Computed values

Within HSEsol, NaLuTi₂O₆ [Pmn2₁, orthorhombic] is found to have a magnetic moment of 0.00 μB/atom.
Within r2SCAN meta-GGA, Y4Ir3Ge [Amm2] is found to have a magnetic moment of 0.00 μB/atom.
Dy3P2Se [P-3m1] was studied in r2SCAN meta-GGA, where its volumetric mass density equals 7.55 g/cc, its decomposition energy (negative if stable) equals -7 meV atom⁻¹ and its electronic DOS g(EF) equals 0.20 per eV per atom.
Within r2SCAN+rVV10, quasi-harmonic to first order, NaSn4Se5 [I4/m] is found to have a r2SCAN thermal pressure coefficient at 300 K of 4.16 MPa/K, a r2SCAN Grüneisen parameter γ at 300 K of 2.63 and a r2SCAN-calculated average linear thermal expansivity at T = 300 K of 27.8 ppm/K.
VSbO₅ [C2/c, monoclinic] was studied in r2SCAN+rVV10 with the gap of HSE06, with independent particles, where its extinction coefficient k of the film at 365 nm equals 0.00 and its n_film(365 nm) equals 2.18.
Cu2MgSnSe4 [I-42m] was studied in r2SCANh, where its formation enthalpy equals -0.67 eV/atom.
Within r2SCAN meta-GGA, YCo₃Ga₂ [P6/mmm, hexagonal] is found to have an average volume per atom of 14.8 A^3/atom. As measured, YCo3Ga2 (P6/mmm) has a volume of 15.18 Å³/atom (diffraction).
Fe₇Ni₃ [P4/mmm, tetragonal] was studied in r2SCAN, for the best-conducting or the mean polarisation (remark: above a zero of ε1 at 1.35 eV that is too damped to count), where its lowest plasmon energy for the most conductive or the average polarisation equals 8.62 eV.